Calculated properties

Task: estimate the HSE06+D3(BJ) result for a neutral O vacancy defect (site 3 of 3) in Mg₂CdSn₃O₆ (Cm) (48-atom supercell, elemental reference states) (remark: doubtful: it includes the strain energy of another functional's geometry).
Answer: E_form 4.5 eV

Task: estimate the DFT (r2SCAN) result for Sn substituting for Bi in Pd3AuBi2Sb6 (R-3) (1 in 8).
Answer: a-axis lattice constant 9.457 Å, length of lattice vector c 11.28 Å, average distance from the impurity site to the 4 nearest atoms 2.769 Å and relative change in mean atomic volume -0.406 %

Q: What does PBEsol+DMFT give for Ni₅InSe (P4/mmm)?
A: The largest paramagnetic-state d-shell local moment at long times is 0.085 μB and the largest instantaneous d-electron local moment is 0.987 μB.

Q: What does vdW-DF3-opt1 give for a neutral Ta vacancy defect (next to 6 Ir, 5 Si, 2 Ta and 2 Zr) in ZrTa₃Ir₄Si₄ (Pm) (24-atom supercell, elemental reference states) (remark: doubtful: it includes the strain energy of another functional's geometry)?
A: The E_form is 2.9 eV.

Q: What does DFT (r2SCAN) give for C incorporated on the N sublattice in Ti₂RhN (R3̄m) (1/7 substitution)?
A: The average DOS within approximately ±0.4 eV of the Fermi level is 0.653 states/eV per atom.

Task: estimate the DFT (PBEsol) result for ilmenite-type MgGeO3 (R-3).
Answer: calculated widest band gap in the vicinity of the Fermi level 3.916 eV and calculated E_LUMO − E_HOMO 3.916 eV
In experiments on MgGeO3 (Pbca), the optical gap is 5.68 eV (polycrystal, 295 K, diffuse reflectance).

Q: What does DFT (r2SCAN) give for Cu incorporated on the Fe sublattice in Fe₂Ni₇ (P6̄2m) (1/6 substitution)?
A: The average DOS within approximately ±0.4 eV of the Fermi level is 0.920 states/eV per atom, the spin polarization ratio near the Fermi energy is -67.60 %, the total spin moment ms of the cell is 27.55 μB and the maximum spin magnetic moment on a single atom is 2.972 μB.

Q: What does DFT (r2SCAN) give for a (101̄0)-oriented surface of La₃CrAl₃Ge₂ (P6̄2m) (film thickness 12.4 Å)?
A: The calculated band-gap energy is 0.0 eV.

Task: estimate the vdW-DF2 result for Cu incorporated on the Pd sublattice (site 4 of 4) in YTi₂Pd₉ (P4/mmm) (1/18 substitution).
Answer: average DOS within approximately ±0.4 eV of the Fermi level 0.479 states/eV per atom

Q: What does SCAN+rVV10 give for a (112̄0)-oriented surface of Al₄PAs₃ (P3m1) (film thickness 6.0 Å)?
A: The ionization energy is 5.8 eV.

Q: What does DFT (PBEsol) give for a (001)-oriented surface of Y₃Co (Pnma) (film thickness 9.3 Å)?
A: The average DOS within approximately ±0.2 eV of the Fermi level is 1.327 states/eV per atom.

Task: estimate the hybrid DFT (HSE06) result for a (101̄0)-oriented surface of V₂W (P3̄m1) (film thickness 3.7 Å).
Answer: average DOS within approximately ±0.2 eV of the Fermi level 0.701 states/eV per atom

Task: estimate the DFT (PBEsol) result for a (101̄0)-oriented surface of GaAl₅ (P3̄m1) (film thickness 7.4 Å).
Answer: E_surf 1.0 J/m²

Q: What does DFT (r2SCAN) give for a (001)-oriented surface of indium(III) phosphide (InP) (P4₂/mnm) (film thickness 6.2 Å)?
A: The EA is 4.5 eV.
Experimentally, InP (cubic, F-43m) has an electron affinity of 4.4 eV.

Task: estimate the optPBE-vdW result for Na₅BrI₄ (I4/mmm) (remark: doubtful: it includes the strain energy of another functional's geometry).
Answer: formation enthalpy -1.6 eV/atom

Q: What does BEEF-vdW give for Pd substituting for Pt in Ir3Pt (P4/mmm) (1 in 8)?
A: The average DOS within approximately ±0.4 eV of the Fermi level is 1.165 states/eV per atom.

Q: What does DFT (r2SCAN) give for a freestanding sheet of VPdTe₄?
A: The average DOS within approximately ±0.4 eV of the Fermi level is 0.442 states/eV per atom, the spin polarization ratio near the Fermi energy is 17.75 % and the maximum spin magnetic moment on a single atom is 1.489 μB.

Task: estimate the DFT (PBEsol) result for a neutral La vacancy in La4Rh3 (I-43d) (28-atom cell, La-rich).
Answer: E_form 2.6 eV

Task: estimate the hybrid DFT (HSE06) result for a (110)-oriented surface of RuNi₂Cu₂Al₅ (P4/mmm) (film thickness 6.3 Å).
Answer: calculated band-gap energy 0.0 eV

Q: What does hybrid DFT (HSE06) give for C substituting for N (next to 1 Mo and 5 Ta) in Ta3MoN4 (P2/m) (1 in 16) (remark: doubtful: it includes the strain energy of another functional's geometry)?
A: The ΔE_sub is 1.0 eV.

Q: What does HSE12 give for the (110) surface of WIr2In (P4/mmm) (16.1 Å film)?
A: The E_vac − EF is 4.7 eV.

Task: estimate the SG4 result for a sheet of WMoO6 (Pm) (1 layer) (remark: doubtful).
Answer: EA 6.8 eV

Q: What does MACE-MPA-0 (machine-learned potential) give for In incorporated on the Sn sublattice in a sheet of SnPt₂Se₆ (1/4 substitution)?
A: The ΔE_sub is -0.1 eV.

Task: estimate the DFT (PBEsol) result for a (112̄0)-oriented surface of InGa₂AlO₆ (R3̄) (film thickness 7.8 Å).
Answer: E_surf 1.3 J/m²

Q: What does hybrid DFT (HSE06) give for a (100)-oriented surface of NbPd₄ (I4/m) (film thickness 15.6 Å) (remark: doubtful: it includes the strain energy of another functional's geometry)?
A: The E_surf is 1.9 J/m².

Task: estimate the LDA (VWN) result for TiCo₂NiSi₂ (P2₁/m).
Answer: average DOS within approximately ±0.4 eV of the Fermi level 0.683 states/eV per atom

Q: What does r²SCAN+SOC give for a neutral W vacancy defect in WMo₃Ge₅Si₃ (P4mm) (48-atom supercell, elemental reference states) (remark: doubtful: it includes the strain energy of another functional's geometry)?
A: The E_form is 2.8 eV.

Q: What does DFT (r2SCAN) give for a neutral La vacancy defect in La₂ScFeO₆ (P1̄) (30-atom supercell, elemental reference states) (remark: not the ground state; doubtful)?
A: The E_form is 9.9 eV.

Q: What does DFT (r2SCAN) give for a (100)-oriented surface of IrCo₂Pt (P4/nmm) (film thickness 7.4 Å)?
A: The calculated band-gap energy is 0.0 eV.

Task: estimate the hybrid DFT (HSE06) result for a neutral Ga vacancy (site 3 of 3) in ZrCu6Ga6 (C2/m) (26-atom cell, from the pure elements) (remark: doubtful: it includes the strain energy of another functional's geometry).
Answer: E_form 1.7 eV

Q: What does hybrid DFT (HSE06) give for a (010)-oriented surface of MnCo₃Ga₂ (Cmmm) (film thickness 17.8 Å)?
A: The maximum spin magnetic moment on a single atom is 3.584 μB.

Task: estimate the SevenNet-l3i5 (machine-learned potential) result for Zr₃Ti₃Ta₂N₂ (Fmmm) (remark: doubtful: the cell and its end members may not have kept one structure).
Answer: Ti₃TaN–Zr₃TaN mixing energy (Pm3̄m endmembers as reference) -1.661 meV per atom